DFT results

Calculations on CdSnZn2O4 (space group Pm, monoclinic) with rVV10 yield a calculated maximum gap around the Fermi energy of 0.891 eV and a calculated HOMO-LUMO gap of 0.891 eV.
Experimentally, Cu2SiS3 (Cc) has a band gap of 2.56 eV (powder). With HSE06, we obtain for Cu2SiS3 (space group Cmc21, orthorhombic) a calculated maximum gap around the Fermi energy of 2.497 eV and a calculated HOMO-LUMO gap of 2.497 eV.
Experiment gives undoped CdSnP2 (chalcopyrite, I-42d) a band gap of 1.17 eV (298 K, direct). With HSE06, we obtain for a Pd atom occupying a Sn lattice site (Pd_Sn) in chalcopyrite cadmium tin diphosphide (space group I-42d, tetragonal) (site fraction 1/8) a calculated maximum gap around the Fermi energy of 0.440 eV and a calculated HOMO-LUMO gap of 0.000 eV.
Measurements on undoped Ga0.25Al0.75As (alloy, F-43m) find a band gap of 2.0 eV (300 K, indirect, Schottky barrier photoresponse). Calculations on the neutral Ga vacancy (V_Ga) (site 2 of 2) in ordered Ga0.25Al0.75As (space group R3m, rhombohedral) (simulation box of 48 atoms) with HSE06 yield a calculated maximum gap around the Fermi energy of 0.786 eV and a calculated HOMO-LUMO gap of 0.000 eV.
With MVS, we obtain for LiBaInCl6 (space group P312, trigonal) a calculated maximum gap around the Fermi energy of 5.025 eV and a calculated HOMO-LUMO gap of 5.025 eV.
Experimentally, undoped AgAlS2 (chalcopyrite, I-42d) has a band gap of 3.13 eV. With HSE06, we obtain for a Na atom occupying an Al lattice site (Na_Al) in chalcopyrite silver aluminum disulfide (space group I-42d, tetragonal) (6.25% Na-doped) (remark: doubtful: the k-mesh, or the interpolation on it, may be too coarse) a calculated maximum gap around the Fermi energy of 2.792 eV.
Calculations on ScAgV2O7 (space group C2, monoclinic) with GW (G0W0 from PBEsol) yield a calculated maximum gap around the Fermi energy of 4.291 eV and a calculated HOMO-LUMO gap of 4.291 eV.
Calculations on a neutral Sn-on-Si antisite (site 5 of 7) in SnGe4Si7 (space group P3m1) (36-atom cell) with HSE06 yield a calculated maximum gap around the Fermi energy of 0.331 eV and a calculated HOMO-LUMO gap of 0.331 eV.
With r²SCAN+rVV10, we obtain for the neutral O vacancy (V_O) in Fr2MoOCl5 (space group I4mm, tetragonal) (simulation box of 36 atoms) a calculated maximum gap around the Fermi energy of 0.760 eV and a calculated HOMO-LUMO gap of 0.760 eV.
Calculations on zinc metasilicate (space group Ibam, orthorhombic) with mTASK yield a calculated maximum gap around the Fermi energy of 6.153 eV and a calculated HOMO-LUMO gap of 6.153 eV.
Calculations on SnGe6STe6 (space group Cm, monoclinic) with sX-LDA yield a calculated maximum gap around the Fermi energy of 0.583 eV and a calculated HOMO-LUMO gap of 0.583 eV.
Calculations on InGaPAs (space group P-4m2, tetragonal) with DSH yield a calculated maximum gap around the Fermi energy of 1.343 eV and a calculated HOMO-LUMO gap of 1.343 eV.
Calculations on AgPd2AuO4 (space group P2/m, monoclinic) with LC-ωPBE+SOC (remark: doubtful) yield a calculated maximum gap around the Fermi energy of 5.262 eV and a calculated HOMO-LUMO gap of 5.262 eV.
Calculations on the neutral O vacancy (V_O) (4-fold site) in Hf3SiO8 (space group P-43m, cubic) (simulation box of 48 atoms) with HSE06 yield a calculated maximum gap around the Fermi energy of 3.597 eV and a calculated HOMO-LUMO gap of 3.597 eV.
With GGA-PBEsol, we obtain for the neutral Zn vacancy (V_Zn) (next to 1 Se and 3 Te) in Zn5SSe2Te2 (space group Cm, monoclinic) (simulation box of 30 atoms) a calculated maximum gap around the Fermi energy of 0.942 eV and a calculated HOMO-LUMO gap of 0.000 eV.
Experiment gives undoped BaGe2 (orthorhombic, Pnma) a band gap of 1.0 eV. Calculations on Si substituting for Ge (site 1 of 3) in BaGe2 (space group Pnma) (1 in 32) with revM11 yield a calculated maximum gap around the Fermi energy of 5.072 eV and a calculated HOMO-LUMO gap of 5.072 eV.